Computed values

| Crystal | Symmetry | Case | measured | Theory | Result |
|---|---|---|---|---|---|
| double perovskite Ca3WO6 | - | - | - | r2SCAN | high-frequency dielectric constant ε∞ (r2SCAN) 4.04 |
| tetragonal TaRh4Ga3 | I4/mmm | - | - | r2SCAN | average volume per atom 14 Å³/atom |
| Pd5Te7 | C2/m | - | - | r2SCAN | magnetic moment per atom 0.0 μB/atom |
| AgCu2PS4 | Pmn21 | - | - | HSE06 | theoretical band gap 2.4 eV |
| Sn2SeBr2 | R-3m | - | - | r2SCAN+rVV10 | average volume per atom 31 Å³/atom |
| NaCl-type ScC | - | - | - | Meep, on r2SCAN | dense L/S contrast of the mask 97.0 %; mask's best-focus shift between two pitches 6.3 nm |
| tetragonal FeCoAl2 | P4/mmm | - | - | PBEsol | average volume per atom 11 Å³/atom |
| rutile-type PdF2 | - | - | volume 13.87 Å³/atom (diffraction) | r2SCAN | average volume per atom 14 Å³/atom |
| orthorhombic Hf3O3N2 | Cmcm | - | - | r2SCAN+rVV10 | shear elastic modulus 83 GPa; Young modulus 218 GPa |
| rhombohedral ScIn(BO3)2 | R-3 | - | - | G₀W₀@r2SCAN (with r2SCAN's spin-orbit coupling added) | theoretical minimum direct band gap (G0W0+SOC) 7.14 eV; theoretical offset of the smallest direct gap above the band gap in G0W0 with SOC 0.32 eV |
| Rb2CrO4 | Pnma | (001) surface, no spin | - | r2SCAN | ionization potential 5.5 eV |
| Cd3ZnTe4 | I-42m | - | - | HSE06+D3 | theoretical smallest direct band-gap energy Eg,dir 1.83 eV; theoretical Eg (with SOC) 1.52 eV; D_calc 5.95 g/cm3; E_hull (compound itself excluded from the hull) 2 meV atom⁻¹ |